Simulation summary

formula, space group, case, theory, remark, result, measured
Ba4BiAs, Cmcm, -, PET-OMAD-S (machine-learned potential), -, bulk modulus B0 25 GPa, -
Ga3AlN4, Cm, "biaxial ε∥ = +1%, (001) plane", PBE0@PBE, -, calculated bandgap energy 3.83 eV, "Ga3AlN4 (alloy, P63mc): band gap 3.95 eV (film, 106 nm, 300 K, spectroscopic ellipsometry)"
GaAl3P3As, Cm, "biaxial ε∥ = +2%, (001) plane", PET-MAD-S 1.6+D3(BJ) (machine-learned potential), -, mean atomic volume 21.2 Å³ per atom, -
Al3PAsSb, P3m1, -, mBJ, -, hole effective mass (harmonic mean over directions) 0.301 mₑ, -
Mn2Rh2SbAs3, Pm, -, RPBE, -, calculated bandgap energy 0.00 eV, -
NaOs2O6, Fd-3m, -, GGA-PBEsol, -, average DOS within approximately ±0.4 eV of the Fermi level 0.587 states/eV per atom, -
Ti4S2Se3Te3, P3m1, -, PBE+D3(BJ), -, elastic modulus C33 45.02 GPa; elastic modulus C44 6.67 GPa; Voigt-Reuss-Hill Poisson ratio ν_VRH 0.373, -
Sr2PdTeO6, I4/m, -, GGA-PBEsol, -, hole effective mass (harmonic mean over directions) 1.269 mₑ, -
Ba5P4, Pnma, "uniaxial [001] strain of +1.6%, laterally clamped", GGA-PBEsol, -, average distance from each atom to its closest neighbor 2.988 angstrom; shortest Ba–neighbor distance in the first coordination shell 3.167 angstrom; maximum distance from Ba to its first-shell neighbors 4.031 angstrom, -
rutile VO2, -, initialized in the P21/c phase, GGA-PBEsol, doubtful: it includes the strain energy of another functional's geometry, relative energy E_rel (reference: I4/mmm structure) -9.60 meV per atom, -
Ge2Al2O5, P-3m1, -, GGA-PBE, doubtful: it includes the strain energy of another functional's geometry, ΔEf -1.71 eV atom⁻¹, -
Ti2Ge2SeS, P4mm, -, PET-OMAD-S (machine-learned potential), -, lowest ω_opt(Γ) (< 0 if imaginary) 111.3 cm-1, -